Calculated properties

r2SCAN+rVV10 predicts that Ba3BiAs4 (Immm) has a mean atomic volume of 33.3 A^3/atom.

r2SCAN gives intermetallic Pt2Au3 (R-3m) a mean atomic volume of 16.5 A^3/atom.

r2SCAN predicts that intermetallic Ta3W2 (I4/mmm) has a mean atomic volume of 17.1 A^3/atom.

r2SCAN gives AgZnGaS3 (silver zinc gallium sulfide) (I-42d) a mean atomic volume of 20.8 A^3/atom.

r2SCAN predicts that Ag23NaS8F8 (P1) has a mean atomic volume of 17.7 A^3/atom.

r2SCAN gives Ba3Fe2O6 (P21/c) a mean atomic volume of 16.5 A^3/atom.

r2SCAN gives rhombohedral AlF3 (ISPIN = 1) a mean atomic volume of 10.8 A^3/atom. Measurements on AlF3 (R-3c) find a volume of 10.92 Å³/atom (diffraction).

r2SCAN+rVV10 gives In27BiP26 (indium bismuth phosphide) (F-43m) a mean atomic volume of 25.9 A^3/atom.